First-principles data

ScB3N4 (Pmm2) by r²SCAN+rVV10 -> theoretical energy band gap 0.00 eV
Si2GeC (P-4m2) by DFT-PBE -> average DOS within approximately ±0.2 eV of the Fermi level 0.195 states/eV per atom, average vF 4.804 10⁵ m/s
Sr2TaSnO6 (P4/mmm), pressurized to 2.5 GPa by DFT-PBE -> average DOS within approximately ±0.2 eV of the Fermi level 0.147 states/eV per atom
TaTi3Si4 (Pmmm) by PET-OMAD-S (machine-learned potential) -> wavenumber of the lowest-lying optical phonon at the Brillouin zone centre (negative if imaginary) -41.10 cm⁻¹
Zn2Hg2SeTe3 (Cm) by Stillinger-Weber (force field) (remark: without LO-TO splitting) -> top zone-centre optical mode 292 cm⁻¹
CoPd3Ni2 (Amm2) by MACE-MPA-0 (machine-learned potential) -> wavenumber of the lowest-lying optical phonon at the Brillouin zone centre (negative if imaginary) 68.05 cm⁻¹
Pb2TiSnO6 (P4/mmm) by HSE03 -> theoretical energy band gap 2.82 eV
AlB3N3As (P3m1) by PBE+D3(BJ) -> cell volume per atom 8.7 Å3/atom
RuTl2 (I41/amd) by r²SCAN+D3(BJ)-ATM+SOC (remark: doubtful: it includes the strain energy of another functional's geometry) -> heat of formation 0.48 eV per atom
PbGe (F-43m), using the SnGe cell parameters by PBE+SOC -> average DOS within approximately ±0.2 eV of the Fermi level 0.129 states/eV per atom
SnGeSi2O8 (Cmm2) by SevenNet-l3i5+D3(BJ) (machine-learned potential) -> Hill shear modulus 139.2 GPa, polycrystalline Young's modulus (Hill) 347.9 GPa, Poisson's ratio from the Hill-averaged bulk and shear moduli 0.250, aggregate compressional wave velocity VP 8.651 km/s, polycrystalline shear wave velocity 4.996 km/s, elastic Debye temperature θD 784.7 K
SSeI4 (Cmmm), pressurized to 0.5 GPa by rev-vdW-DF2 -> maximum first-shell bond length around iodine 2.813 Å, ΔV/V -3.549 %
CoAlCu2 (P4mm) by RPBE -> magnetic moment per atom 0.04 Bohr magnetons per atom
Er3Mn4Co5Pb6 (Cmmm) by DFT-PBE -> heat of formation 0.24 eV per atom
TaVS5 (I4mm), pressurized to 0.5 GPa by DFT-PBE -> a-axis length 6.313 Å, length of lattice vector c 11.09 Å, crystallographic density Dx 2.947 g/cm3, ⟨dNN⟩ 2.229 Å, smallest first-neighbour distance of tantalum 2.256 Å, maximum first-shell bond length around tantalum 2.353 Å
marcasite-type RuSb2, biaxial ε∥ = -2.4%, (001) plane by DFT-PBE -> a-axis length 5.874 Å, cell length b 6.581 Å, length of lattice vector c 3.272 Å, crystallographic density Dx 9.047 g/cm3, ⟨dNN⟩ 2.592 Å, smallest first-neighbour distance of ruthenium 2.592 Å; vs experiment: RuSb2 (Pnnm): a = 5.951, b = 6.674, c = 3.179 Å (diffraction, on the paper's own axes); unstrained RuSb2 (loellingite, Pnnm): density 9.063 g/cm³ (298 K)
Ce2ZrO6 (P-3m1) by DFT-PBE -> wavenumber of the lowest-lying optical phonon at the Brillouin zone centre (negative if imaginary) 44.30 cm⁻¹, average high-frequency dielectric constant 7.365, static refractive index n(0) averaged over directions 2.714
Mg2Cd2S3Se (Cmmm), +2% biaxial strain in the (010) plane, other dimensions held by DFT-r2SCAN -> theoretical energy band gap 0.48 eV
CdMnTe2 (Pmmm) by HSE03 -> maximum spin magnetic moment on a single atom 4.444 Bohr magnetons
rock-salt CsCl, [110] axis strained uniaxially by +1% by revPBE+D3 -> elastic strain energy 0.235 meV per atom, uniaxial stress (tension positive) 0.166 GPa
CoAu2AgSn4 (P2/m) by DFT (LDA) -> average DOS within approximately ±0.2 eV of the Fermi level 0.575 states/eV per atom, maximum spin magnetic moment on a single atom 0.001 Bohr magnetons
ScMn2Sb2 (P-3m1), +2.4% biaxial strain in the (0001) plane, other dimensions held by DFT-PBEsol -> theoretical energy band gap 0.00 eV
NiCu (Pm-3m) by DFT-PBEsol -> average vF 2.200 10⁵ m/s, maximum spin magnetic moment on a single atom 0.190 Bohr magnetons, energy difference ΔE with respect to the P4/mmm phase 41.04 meV per atom
Li2TaNbO6 (C2/m) by HSEsol -> theoretical energy band gap 5.21 eV
purple plague (AuAl2) (Fm-3m) by DFT-PBE -> C44 51.38 GPa, Poisson's ratio from the Hill-averaged bulk and shear moduli 0.333, aggregate compressional wave velocity VP 4.615 km/s, polycrystalline shear wave velocity 2.312 km/s, elastic Debye temperature θD 292.1 K; vs experiment: Debye temperature 297 K (CaF2 type, calorimetric, from 1.4-4.2 K heat capacity, low-temperature calorimetry)
BaCaTi2O6 (Fm-3m) by DFT-PBE -> theoretical smallest valence-to-conduction band gap at the same k-point 1.856 eV
B2 TiNi (Pm-3m) by DFT-PBE (remark: without LO-TO splitting) -> top zone-centre optical mode 203 cm⁻¹
WMo2S6, sheet, +3.6% biaxial strain in its plane by TPSS -> electron affinity 4.85 eV
SnPt2Se6 (P-3m1), +3% (0001) biaxial strain, out-of-plane dimension fixed by DFT (LDA) -> average DOS within approximately ±0.2 eV of the Fermi level 0.154 states/eV per atom
InAlGa2O6 (R3) by DFT (LDA) -> heat of formation -2.33 eV per atom
MgCdZn2O4 (P3m1), biaxial ε∥ = +2.25%, (0001) plane by MACE-MPA-0 (machine-learned potential) -> elastic strain energy 6.583 meV per atom, average in-plane normal stress (+ tensile, − compressive) 3.384 GPa
Cs3YBr6 (Fm-3m), pressurized to 3 GPa by rSCAN (remark: doubtful) -> mh* (harmonic average over directions) 2.179 m₀